Within DFT (PBE), Pd3NiGe2Si2 (Pm) is found to have a volume of 15 Å³/atom.

Within DFT (PBEsol), Sc2InAlO6 (R3) is found to have a volume of 11 Å³/atom.

Within DFT (PBE), V2MnFe (P4/mmm) is found to have a volume of 12 Å³/atom.

Within PET-MAD-S 1.6 (machine-learned potential), ScPb2TaS6 (Fm-3m) is found to have a volume of 23 Å³/atom.

Within DFT (PBE), Ta2NbVO10 (Pm) (at 1.5 gigapascals) is found to have a volume of 14 Å³/atom.

GeSi2N4 (P21/m) (+1% biaxial strain in the (001) plane) was studied in GFN1-xTB (tight binding), where its volume equals 12 Å³/atom.

Within CHGNet 0.3.0 (machine-learned potential), MnGe2 (I4/mcm) is found to have a volume of 14 Å³/atom.

HfNb5N6 (C2/m) was studied in MACE-MPA-0 (machine-learned potential), where its volume equals 11 Å³/atom.

Within PBE+D3(BJ), LiNbO2 (lithium niobite) (P3m1) (at 6 gigapascals) is found to have a volume of 9 Å³/atom. As measured, LiNbO2 (P63/mmc) at ambient pressure has a volume of 9.66 Å³/atom (diffraction).

TiReS4 (P-6m2) was studied in PBEsol+D3(BJ)-ATM, where its volume equals 17 Å³/atom.

Within PBE+D3(BJ), PbZnSSe (P3m1) (-1.5% [1-100] uniaxial strain) is found to have a volume of 25 Å³/atom.

Within RPBE, Na3OI (Pm-3m) (-2.4% biaxial strain in the (001) plane) is found to have a volume of 22 Å³/atom.